Computed values

tetragonal CoGa₅Sc [#123] was studied in DFT (r2SCAN) (remark: doubtful: it includes the strain energy of another functional's geometry), where its formation enthalpy equals -0.45 eV atom⁻¹.

trigonal C₅Ge₃Si₆Sn₂ [#156] (sheared by +1.5% between the [1-100] and [0001] axes) was studied in rev-vdW-DF2, where its computed band gap Eg equals 0.00 eV.

NbN [Fm-3m] was studied in DFT (LDA) (remark: doubtful: the cell's symmetry or starting geometry may have kept it from a lower structure), where its incompressibility equals 340 GPa. In experiments on it, the bulk modulus is 348 GPa.

anatase O₂Ti (+2% equibiaxial strain in (001)) was studied in PBEsol+D3(BJ), where its lowest zone-centre optic mode frequency (negative when imaginary) equals 105.3 1/cm, its relative permittivity εr (electronic contribution, averaged over directions) equals 6.727, its zero-frequency electronic refractive index (directional average) equals 2.594 and its linear birefringence (e-ray index minus o-ray index) equals -0.099. Experimentally, unstrained O2Ti (anatase, I41/amd) has an electronic permittivity of 6.25 (at 600 nm), a refractive index of 2.55 (in air) and a size of the birefringence of 0.073 (at 589 nm).

Within DFT-PBE, rhombohedral Al₂BaO₆Sn [#155] (3 GPa) is found to have an atomic volume of 11.2 A^3/atom.

rhombohedral Co₂NiRuSi₈ [#160] was studied in SevenNet-0 (machine-learned potential), where its formation enthalpy equals -0.44 eV atom⁻¹.

Within RPBE, trigonal BaO₃Sr₂ [#164] (-3% strain applied along the [0001] axis) is found to have an atomic volume of 19.3 A^3/atom.

hexagonal HSeY [#187] (+0.5% equibiaxial strain in (0001)) was studied in DFT-PBE, where its lattice parameter a equals 3.863 angstrom, its lattice parameter c equals 3.909 angstrom, its mass per unit volume equals 5.551 g/cm³, its nearest-neighbor distance averaged over all atoms equals 2.475 angstrom, its minimum first-shell coordination distance d_min of Y equals 2.230 angstrom and its distance from yttrium to the furthest atom in its first coordination sphere equals 2.230 angstrom. Experiment gives unstrained HSeY (P-6m2) a = 3.833 Å.

Within DFT (r2SCAN), monoclinic O₇Sc₂Ti₂ [#12] is found to have a computed direct band gap of 4.304 eV.

Within DFT-PBE, tetragonal As₂EuPdRu [#129] (remark: doubtful) is found to have a mean density of states in a window of roughly ±0.2 eV centred on EF of 0.823 states/eV per atom and a spin polarisation of the electronic states near the Fermi level of 57.15 %.

Within DFT-PBE, In5GaAs5Sb [P3m1] is found to have a formation enthalpy of -0.20 eV atom⁻¹.

Within PBE+D3(BJ), monoclinic ordered InSe₀.₅S₀.₅ [#8] (Cm-type order, 50% pairs of dissimilar atoms) is found to have a formation enthalpy of -0.53 eV atom⁻¹.